First-principles data

compound	symmetry	case	theory	remark	result	lab value
In3Li	No. 221	-	SCAN	-	calculated E_gap 0.00 eV	-
Bi2InGaO6	P-6m2	-	BLYP	-	direction-averaged hole mass mh (harmonic mean) 1.332 m_0	-
GeSe	Ibam	-	SCAN	doubtful: it includes the strain energy of another functional's geometry	relative energy (rocksalt phase = 0) 85.90 meV atom⁻¹	-
AlGaInP3	No. 44	same cell size and shape as InGaAlAs3	DFT (PBEsol)	-	average nearest-neighbor distance 2.492 Å; average P-site bond length (4 nearest neighbors) 2.518 Å	-
Zn5MgS6	No. 156	-	GLLB-SC	-	calculated min. direct gap 3.947 eV	-
Ge2SbAlSe5	No. 156	(0001) plane strained biaxially by +1.6%	rev-vdW-DF2	-	lattice constant a 3.972 Å; lattice parameter c 15.66 Å; density 5.347 g/cm^3; average nearest-neighbor distance 2.730 Å; smallest first-neighbour distance of germanium 2.763 Å; maximum distance from Ge to its first-shell neighbors 2.874 Å	-
inverse spinel Ga2MgO4	No. 74	under uniaxial strain of -2.4% in the [010] direction	DFT (PBE)	-	calculated min. direct gap 2.557 eV	-
Sc2GeSiO7	No. 8	P = 4 GPa	PBE0	-	calculated min. direct gap 7.393 eV	-
LuTaO4	Pc	-	HSE06@PBE	-	calculated min. direct gap 5.667 eV	-
PdPtSi2	No. 31	-	DFT (PBEsol)	-	volume 14.7 Å³/atom	-
Mo3O	No. 163	-	DFT (PBEsol)	-	density of electronic states g(E) within roughly 0.4 eV on either side of the Fermi level 0.796 states/eV per atom	-
CoRuSi4	No. 123	-	MACE-MPA-0 (machine-learned potential)	-	C44 83.94 GPa	-
SnAuCdLi	No. 216	same cell size and shape as LiMgAuSn	DFT-LDA	-	density of electronic states g(E) within roughly 0.2 eV on either side of the Fermi level 0.222 states/eV per atom; average band velocity magnitude at EF 10.71 10⁵ m/s	-
Ni2MgO3	No. 164	(0001) plane strained biaxially by -3%	PET-OMat-S (machine-learned potential)	-	lowest zone-center optical phonon frequency (negative if imaginary) 167.4 1/cm	-
zinc-blende BP	F-43m	-1.5% uniaxial strain along [111]	DFT (PBE)	-	lattice constant a 4.530 Å; density 2.986 g/cm^3; average nearest-neighbor distance 1.948 Å; smallest first-neighbour distance of boron 1.948 Å; maximum distance from B to its first-shell neighbors 1.966 Å; average transverse strain 0.138 %	unstrained BP (cubic, F-43m): density = 2.9 g/cm³ (298 K); unstrained BP (zinc blende, F-43m): a = 4.534 Å (single crystal, X-ray diffraction)
ordered AlP0.5As0.5	No. 156	-	r2SCAN meta-GGA	-	low-frequency dielectric constant 9.9	-
ordered CdSe0.5Te0.5	No. 156	+3% biaxial strain in (0001), no Poisson relaxation	PET-MAD-S 1.6 (machine-learned potential)	-	lowest zone-center optical phonon frequency (negative if imaginary) 35.58 1/cm	-
Hg3SSeTe	No. 44	same cell size and shape as Pb3SSeTe	DFT (PBE)	-	average nearest-neighbor distance 2.651 Å; average Hg-site bond length (6 nearest neighbors) 3.187 Å	-
MgCdSn2O4	Pm	-	DFT (PBEsol)	-	E_f -1.51 eV/atom	-
ordered MoSe1.5Te0.5	No. 156	24% unlike-species pairs, P3m1 ordering	DFT-LDA	doubtful: it includes the strain energy of another functional's geometry	E − E(P3m1 order, 6% unlike pairs) 0.005 meV atom⁻¹	-
Mg2ZrTiO6	P4/mmm	-	SevenNet-l3i5 (machine-learned potential)	-	volume 12.7 Å³/atom	-
ordered Ge0.125Si0.875	No. 215	-3.6% biaxial strain in (001), no Poisson relaxation	DFT (PBE)	-	lowest zone-center optical phonon frequency (negative if imaginary) 92.77 1/cm	-
ordered Mg0.25Hg0.25Zn0.5	No. 225	same cell size and shape as MgAuZn2	PET-OMat-S (machine-learned potential)	without LO-TO splitting	highest optical phonon frequency at Γ 240 1/cm	-
ordered CoCuAl0.5Ga0.5As	No. 6	(100) plane strained biaxially by -1.2%	PET-OMat-S (machine-learned potential)	-	volume 13.9 Å³/atom	-